Simulation summary

CdHe2SnF6 (space group Fm-3m)
functional: DFT (r2SCAN)
calculated direct band gap: 4.886 eV

half-Heusler TiPtGe (space group F$\bar{4}$3m), -1.6% (001) biaxial strain
functional: hybrid DFT (HSE06)
calculated direct band gap: 2.608 eV
elastic strain energy: 5.696 meV/atom
⟨σ$_∥$⟩ (tension positive): -3.420 GPa

AlSeCl$_7$ (space group P1), pressure: 6 GPa
functional: HSE06+D3(BJ)
calculated direct band gap: 4.152 eV

AgCd$_2$AlTe$_4$ (space group I$\bar{4}$2m), pressure: 6 GPa
functional: hybrid DFT (HSE06)
calculated direct band gap: 2.176 eV

zircon-type lutetium(III) phosphate
functional: r2SCAN+D4
calculated direct band gap: 6.933 eV
measured: band gap 8.3 eV

LiLa2NbO6 (space group P21/c), +3% shear strain between [001] and [010]
functional: r2SCAN+rVV10
calculated direct band gap: 3.995 eV

ordered Cs$_{1.5}$Li$_{1.5}$Bi (space group R$\bar{3}$m)
functional: hybrid DFT (HSE06)
calculated direct band gap: 1.488 eV

B$_7$NP$_6$ (space group R3), at the lattice parameters of B$_7$NAs$_6$
functional: SCAN0
calculated direct band gap: 4.349 eV

RaPdBr$_6$ (space group R$\bar{3}$m), at the lattice parameters of RaPdCl$_6$
functional: hybrid DFT (HSE06)
calculated direct band gap: 0.612 eV

ordered Ga$_{0.5}$Al$_{0.5}$N (space group P4/mmm)
functional: DFT (PBEsol)
calculated direct band gap: 2.212 eV

MoSnO$_4$ (space group P2$_1$3), +3% (001) biaxial strain
functional: hybrid DFT (HSE06)
calculated direct band gap: 4.002 eV

Sb$_2$S$_2$Se (space group R$\bar{3}$m), pressure: 3 GPa
functional: HSE06+D3
calculated direct band gap: 0.639 eV
measured: Sb2S2Se (alloy, Pnma): band gap 1.42 eV (film, optical transmission)

carbon (space group Fd$\bar{3}$m), +1.2% uniaxial deformation along [111]
functional: hybrid DFT (HSE06)
calculated direct band gap: 6.699 eV
measured: unstrained C (Fd-3m): smallest direct gap 7.3 eV (ultraviolet reflectance with Kramers-Kronig analysis)

Au$_2$CdSiTe$_4$ (space group I$\bar{4}$2m)
functional: hybrid DFT (HSE06)
calculated direct band gap: 0.313 eV

YScInN$_3$ (space group Imm2), -1% (001) biaxial strain
functional: DFT (r2SCAN)
calculated direct band gap: 1.881 eV

Sn2TiS3Se3 (space group P3m1)
functional: hybrid DFT (HSE06)
calculated direct band gap: 1.129 eV

Al$_4$PAs$_2$Sb (space group I$\bar{4}$2m), +1% uniaxial deformation along [100]
functional: DFT (LDA)
calculated direct band gap: 1.057 eV

Zn$_3$SnTe$_4$ (space group I$\bar{4}$2m)
functional: hybrid DFT (HSE06)
calculated direct band gap: 1.723 eV

MgCd2S2Se (space group I-4m2), +2.4% biaxial strain in the (001) plane
functional: hybrid DFT (HSE06)
calculated direct band gap: 2.416 eV

InAl2P2Bi (space group Cm)
functional: B1WC
calculated direct band gap: 1.223 eV

ZrIrBi (space group F$\bar{4}$3m), at the lattice parameters of ZrIrSb
functional: DFT (PBEsol)
calculated direct band gap: 0.844 eV

bixbyite In2O3 (space group Ia-3), +1.2% biaxial strain in the (001) plane
functional: HSE12s
calculated direct band gap: 2.821 eV
measured: unstrained In2O3 (cubic, Ia-3): band gap 2.8 eV

ordered MgS$_{0.6}$Se$_{0.4}$ (space group I$\bar{4}$m2)
functional: DFT (r2SCAN)
calculated direct band gap: 3.576 eV

2H-tungsten(IV) sulfide (space group P6$_3$/mmc), pressure: 6 GPa
functional: rev-vdW-DF2
calculated direct band gap: 1.909 eV
measured: WS2 (P63/mmc): smallest direct gap 1.97 eV (roughly, as the A exciton's energy, at an unstated temperature, by spectroscopic ellipsometry, on exfoliated multilayer flakes)

GaAl$_3$As$_3$Sb (space group P3m1)
functional: hybrid DFT (HSE06)
calculated direct band gap: 0.888 eV

CdY$_4$Se$_7$ (space group Cm), at the lattice parameters of MgY$_4$Se$_7$
functional: hybrid DFT (HSE06)
calculated direct band gap: 1.928 eV

AlSiP (space group P3m1), ε = -4.5% along [0001], all other strain components zero
functional: evGW0@PBEsol
calculated direct band gap: 2.237 eV

NiGe$_3$Se$_2$Te$_2$ (space group Cm)
functional: HISS
remark: doubtful: it relaxed to a cell whose proportions differ from the given one's by over 8%
calculated direct band gap: 0.850 eV

Sc$_2$S$_2$Te (space group Immm), biaxially strained by +4.5% in the (100) plane, cell otherwise fixed
functional: mBJ
calculated direct band gap: 1.713 eV

Ag2ZnSnS4 (space group I-42m)
functional: vdW-DF3-opt2
remark: doubtful: the gap is so narrow that the bands may be crossed or inverted
calculated direct band gap: 0.082 eV

In$_4$Ga$_3$AlP$_8$ (space group P$\bar{4}$m2)
functional: rev-vdW-DF2
calculated direct band gap: 0.948 eV

NaLiNb$_2$S$_4$ (space group P$\bar{3}$m1)
functional: LDA (VWN)
calculated direct band gap: 1.466 eV